Calculated properties

According to GGA-PBE, a neutral In vacancy defect (site 2 of 2) in ordered InGa<sub>0.5</sub>Al<sub>0.5</sub>O<sub>3</sub> (R3) (40-atom cell) has a M<sub>tot</sub> per cell of 2.999 μ_B and a largest single-site spin moment (m<sub>max</sub>) of 0.371 μ_B.

At the GGA-PBEsol level, a (110)-oriented slab of Fe (about 14 Å thick, with Ni for the outermost Fe) shows a vacuum work function of 4.87 eV.

At the GGA-PBE level, the (010) surface of CdHgZnTe3 (Imm2) (4.6 Å film) shows a theoretical E<sub>g</sub>^dir of 1.543 eV.

At the GGA-PBEsol level, a neutral O interstitial in alpha-cristobalite SiO<sub>2</sub> (P4<sub>1</sub>2<sub>1</sub>2) (24-atom cell) shows a largest atomic shift in the host crystal of 0.637 Å.

At the GGA-PBEsol level, Si<sub>4</sub>GeC<sub>3</sub> (P-43m) shows a polycrystalline transverse sound velocity of 5.435 km s⁻¹ and an elastic-constant Debye temperature T<sub>D</sub> of 770.1 K.

At the GGA-PBE level, a neutral Al antisite on the Ga site (site 1 of 3) in ordered Ga<sub>1.5</sub>Al<sub>0.5</sub>O<sub>3</sub> (Cm) (30-atom cell, from the pure elements) shows a formation energy of -2.92 eV.

According to PBE+D3(BJ), Sb<sub>4</sub>SeS<sub>3</sub>I<sub>4</sub> (Pm) has a density of 5.523 g/cc, an average nearest-neighbor distance ⟨d<sub>NN</sub>⟩ of 2.738 Å, a unit-cell parameter a of 8.490 Å, a b-axis lattice constant of 4.069 Å, a unit cell dimension c of 10.18 Å and a conventional-cell β of 90.64 deg.

According to GGA-PBE, the neutral O interstitial in InGa<sub>2</sub>Al<sub>3</sub>As<sub>6</sub> (P1) (24-atom cell) has a largest atomic shift in the host crystal of 0.473 Å.

According to LDA, the (010) HfSiO<sub>4</sub> surface (Cmmm) (9.8 Å film) has a theoretical E<sub>g</sub>^dir of 0.860 eV.

According to revPBE, substitutional Br on the I site in a sheet of YCI (1 in 8) (remark: doubtful: it includes the strain energy of another functional's geometry) has a substitution energy of -0.64 eV.

According to HSE06+D3(BJ)-ATM, SnO (Pmn2<sub>1</sub>) has a theoretical E<sub>g</sub>^dir of 2.587 eV. As measured, SnO (P4/nmm) has a smallest direct gap of 2.27 eV.

At the r²SCAN level, Ag<sub>2</sub>Ti<sub>3</sub>TeP<sub>6</sub>O<sub>24</sub> (R3) (remark: doubtful) shows a reciprocal of the direction-averaged inverse hole effective mass of 4.277 m_0.

At the GGA-PBE level, a neutral Pb antisite on the Sb site in rosiaite (PbSb<sub>2</sub>O<sub>6</sub>) (27-atom cell) shows an average outward breathing displacement of the defect's nearest neighbours of 0.162 Å and a largest atomic shift in the host crystal of 0.166 Å.

At the GGA-PBE level, substitutional Li on the Hg site (site 2 of 2) in defect chalcopyrite Hg<sub>2</sub>SnSe<sub>4</sub> (I-4) (10% Li) shows a theoretical width of the largest electronic gap close to E<sub>F</sub> of 0.399 eV and a theoretical HOMO-LUMO gap of 0.000 eV.

According to GGA-PBEsol, ferruccite (NaBF4) (Cmcm) has a unit-cell parameter a of 6.840 Å, a b-axis lattice constant of 6.163 Å and a unit cell dimension c of 6.853 Å. As measured, it has a = 6.842, b = 6.272, c = 6.795 Å (293 K, synchrotron powder XRD, on the paper's own axes).

According to GGA-PBE, the (001) BaSi surface (Cmcm) (6.2 Å film) has a surface energy σ of 0.57 J m⁻².